DFT results

A Pb-on-Sn substitution in Sr4SnO6 [R-3c, rhombohedral] (sublattice concentration 1/4) was studied in DFT (r2SCAN), where its calculated widest band gap in the vicinity of the Fermi level equals 3.129 eV and its calculated occupied-unoccupied gap equals 3.129 eV. Sb substituting for Se (next to 6 Pb) in Pb3Sn2S3Se2 [Cm] (1 in 6) was studied in hybrid DFT (HSE06) (remark: doubtful: the cells may differ in a second way, such as a distortion that only some of them made, so their differences needn't come from the stated change), where its calculated widest band gap in the vicinity of the Fermi level equals 0.405 eV and its calculated occupied-unoccupied gap equals 0.000 eV. Within DFT (PBEsol), CdZn3S3Se [P3m1, trigonal] is found to have a calculated widest band gap in the vicinity of the Fermi level of 0.696 eV and a calculated occupied-unoccupied gap of 0.696 eV. In the lab, undoped Sr2Sb2O2S3 (P21/c) shows a band gap of 2.44 eV (powder, diffuse reflectance). Within hybrid DFT (HSE06), a neutral O self-interstitial in Sr2Sb2O2S3 [C2/m, monoclinic] (27-atom supercell) is found to have a calculated widest band gap in the vicinity of the Fermi level of 2.088 eV and a calculated occupied-unoccupied gap of 2.088 eV. In experiments on undoped Zn3V2O8 (Cmce), the band gap is 2.96 eV (powder, UV-vis absorption edge with integrating sphere). A Ge-on-vanadium substitution in alpha-Zn3V2O8 (sublattice concentration 1/4) was studied in DFT (r2SCAN), where its calculated widest band gap in the vicinity of the Fermi level equals 2.962 eV and its calculated occupied-unoccupied gap equals 0.000 eV. The neutral Zn vacancy (next to 3 S and 1 Se) in Cd2Zn3S2Se3 [Cm, monoclinic] (30-atom supercell) was studied in DD-r2SCANH (remark: doubtful: the moment doesn't fit the electron count, so bands are partly filled on this k-mesh), where its calculated widest band gap in the vicinity of the Fermi level equals 1.881 eV, its calculated occupied-unoccupied gap equals 0.000 eV, its M_tot per cell equals 1 μ_B and its maximum local spin moment equals 0.255 μ_B. Experimentally, Ba2ScTaO6 (Fm-3m) has a band gap of 4.66 eV (powder, diffuse reflectance). Ba2ScTaO6 [P4/mmm, tetragonal] was studied in HISS, where its calculated widest band gap in the vicinity of the Fermi level equals 5.224 eV and its calculated occupied-unoccupied gap equals 5.224 eV. When undoped AgAlS2 (chalcopyrite, I-42d) is measured, the band gap is 3.13 eV. Within DFT (PBEsol), a Cl-on-S substitution (site 2 of 2) in AgAlS2 [Pna2_1, orthorhombic] (sublattice concentration 1/16) is found to have a calculated widest band gap in the vicinity of the Fermi level of 1.850 eV and a calculated occupied-unoccupied gap of 0.000 eV. Within HISS, Cd substituting for Sc in ScGaAlInN4 [Pm] (1 in 4) (remark: doubtful) is found to have a calculated widest band gap in the vicinity of the Fermi level of 1.825 eV. Within hybrid DFT (HSE06), PbCd5S2Se4 [Cm, monoclinic] is found to have a calculated widest band gap in the vicinity of the Fermi level of 1.490 eV and a calculated occupied-unoccupied gap of 1.490 eV. Within DFT (PBEsol), Cd4S3Te [Cm, monoclinic] is found to have a calculated widest band gap in the vicinity of the Fermi level of 0.348 eV and a calculated occupied-unoccupied gap of 0.348 eV. Ga2AlAsSb2 [Cm] was studied in hybrid DFT (HSE06), where its calculated widest band gap in the vicinity of the Fermi level equals 1.009 eV and its calculated occupied-unoccupied gap equals 1.009 eV.